Q: What does HSEsol give for BeAl4GeN6 (space group No. 4)?
A: The formation energy is -1.3 eV/atom.

Q: What does r²SCAN give for Mg3Mn2Ti5N10 (space group No. 2)?
A: The shear modulus is 137 GPa and the Young's modulus is 332 GPa.

Q: What does r2SCAN+rVV10 give for GeS2 (space group I212121)?
A: The formation energy is -0.4 eV/atom.
In experiments on GeS2 (P21/c), the formation enthalpy is -125 kJ/mol (at 298 K, by fluorine bomb calorimetry).

Task: estimate the r²SCAN result for Al2TeO6 (space group Pnma).
Answer: volume 10 Å³/atom

Q: What does G0W0 with spin-orbit coupling give for SrBiMgSbO6 (space group R3)?
A: The computed band gap is 4.5 eV.

Task: estimate the r²SCAN result for Ba2AlNbO6 (space group No. 166).
Answer: net magnetic moment 0.0 μB/atom

Q: What does PBEsol give for IrPd3Al2Bi (space group P4/nmm)?
A: The formation energy is -0.7 eV/atom.

Q: What does r²SCAN give for Al4SiC4 (space group No. 58)?
A: The computed least direct gap is 1.60 eV.
When Al4SiC4 (hexagonal wurtzite-type Al4SiC4, P63mc) is measured, the smallest direct gap is 3.2 eV (phase modulated spectroscopic ellipsometry).

Task: estimate the r2SCAN+rVV10 result for CsY4Bi3Te2 (space group No. 166).
Answer: computed band gap 0.0 eV

Q: What does the study of a defect (r2SCAN+rVV10, against HSE06's band edges, with one trapped carrier's self-interaction removed) give for lithium at the magnesium position in Mg3TeSe2 (space group No. 9)?
A: The defect's formation energy in mid-gap, under the growth that favours it is 0.49 eV.

Task: estimate the PBEsol result for Ti7N8 (space group No. 215).
Answer: density 5.05 g/cm³, energy above competing phases 55 meV/atom and states at Fermi level 0.26 per eV per atom

Q: What does r2SCAN+rVV10 give for ordered Sn0.5Si0.5I4 (space group No. 198)?
A: The formation energy is -0.4 eV/atom.

Q: What does PBEsol give for BaLa5AlSnO2 (space group No. 123)?
A: The shear modulus is 37 GPa and the Young's modulus is 93 GPa.

Task: estimate the r2SCAN+rVV10 result for B6PoO12 (space group No. 148).
Answer: formation energy -2.1 eV/atom

Task: estimate the r2SCAN+rVV10 result for Ba2Ir (space group P63/mmc).
Answer: volume 42 Å³/atom

Task: estimate the r²SCAN result for the (210) surface of ZrTaCo4 (space group F-43m).
Answer: work function 4.0 eV

Q: What does r²SCAN give for RaNb2O6 (space group Fd-3m)?
A: The formation energy is -3.0 eV/atom.

Task: estimate the r²SCAN result for the (0001) surface of Ti2AuC (space group P-3m1).
Answer: adsorption energy of whole H2O in r2SCAN -0.25 eV

Task: estimate the r²SCAN result for ScGe2 (space group Cmcm).
Answer: formation energy -0.6 eV/atom

Task: estimate the r²SCAN result for ordered Hf0.5Ti0.5O2 (space group No. 18).
Answer: bulk modulus 219 GPa
In the lab, Hf0.5Ti0.5O2 (columbite-type (alpha-PbO2), disordered cations, Pbcn) shows a bulk modulus of 147 GPa (ceramic, 300 K, high-pressure x-ray diffraction).

Task: estimate the r²SCAN result for MnGaO3 (space group P-1).
Answer: energy above competing phases 17 meV/atom

Task: estimate the r²SCAN result for Ti3B4C2 (space group No. 166).
Answer: volume 9 Å³/atom

Task: estimate the DD-r2SCANH with spin-orbit coupling result for K2Pb2Ti2O7 (space group P-3).
Answer: excess of the least direct gap over the band gap by DD-r2SCANH 0.16 eV

Q: What does r2SCAN+U give for KAg23Ni7AuF48 (space group P-1) (remark: the magnetic order is undecided)?
A: The largest atomic moment is 1.70 μB, the magnetisation is 0.07 T and the size of the spin polarisation at Fermi level is 99 %.